Computed values

Calculations on VNbTaO6 (P42nm) with SCAN+rVV10 (remark: not the ground state; doubtful: the gap is so narrow that the bands may be crossed or inverted) yield a calculated band gap of 0.07 eV.
With SCAN0, we obtain for cubic NaNbO3 (at p = 2 GPa) a calculated band gap of 4.10 eV. When NaNbO3 (cubic, Pm-3m) at ambient pressure is measured, the optical gap is 3.29 eV (powder, polymerised gel synthesis, UV-visible absorption).
Calculations on Ba2ScTaO6 (No. 123) with r²SCAN yield a calculated band gap of 1.46 eV. Experimentally, Ba2ScTaO6 (Fm-3m) has a band gap of 4.66 eV (powder, diffuse reflectance).
Calculations on Ti2ZrSe5Te (No. 156) with rev-vdW-DF2 yield a calculated band gap of 0.00 eV.
Calculations on La2Mn2O5 (No. 55) (shear strain of +4.5% between the [001] and [010] directions) with HSE06 yield a calculated band gap of 0.00 eV.
With HISS, we obtain for Cd2MnPN4 (No. 38) (fixed Zn2MnPN4 cell) a calculated band gap of 2.05 eV.
Calculations on InAl4N2P3 (No. 160) (+2% biaxial strain parallel to (0001), zero out-of-plane strain) with vdW-DF (remark: doubtful: the gap is so narrow that the bands may be crossed or inverted) yield a calculated band gap of 0.02 eV.
Calculations on NaInO2 (No. 166) with PBEsol+D3 yield a calculated band gap of 2.03 eV. Experimentally, it has a band gap of 3.9 eV (powder).
Calculations on EuOBr (P4/nmm) (+2.4% uniaxial strain along [001]) with MGGAC yield a calculated band gap of 0.36 eV.
Calculations on Na4CdAs2 (No. 166) (+2.4% biaxial strain parallel to (0001), zero out-of-plane strain) with GW (G₀W₀@r2SCAN) yield a calculated band gap of 1.36 eV.
With HSE06+D3(BJ), we obtain for RuO4 (C2/c) (-1% biaxial strain in the (100) plane) a calculated band gap of 3.46 eV.
Calculations on La4PdO7 (No. 12) (uniaxial [001] strain of -1%) with MS1 yield a calculated band gap of 1.06 eV.
Calculations on NaFeO2 (R-3m) (on the lattice of NaCoO2) with r²SCAN yield a calculated band gap of 0.46 eV.
With r²SCAN, we obtain for Cs2NaAlI6 (No. 164) a calculated band gap of 2.34 eV.
With r²SCAN, we obtain for PdPt2Sb2 (R-3m) (-2% uniaxial strain along [11-20]) a calculated band gap of 0.00 eV.
Calculations on C12H4Br4O2 (P21/c) (at 4 GPa) with r2SCAN0 yield a calculated band gap of 2.01 eV.